Computed values

crystal  symmetry  case  theory  volume [Å³ per atom]  expt.
Ca2FeRhO6  P-1  -  DFT (r2SCAN)  11  -
LaIn0.5Sc0.5O3  Pnma  random alloy  DFT (r2SCAN)  14  -
In3AsSe6  P-1  -  r2SCAN+rVV10  27  -
imiterite (Ag2HgS2)  P21/c  -  DFT (r2SCAN)  21  volume 20.34 Å³/atom (diffraction)
Mg0.625Ni0.375WO4  P2/c  randomly mixed alloy  r2SCAN+U  11  -
LaSc0.375Ti0.625O3  Pnma  randomly mixed alloy  r2SCAN+U  13  -
Cr0.125Si0.875Se2  P21/c  randomly mixed alloy  r2SCAN+rVV10  27  -
LuFe0.75V0.25O3  Pnma  randomly mixed alloy  r2SCAN+U  11  -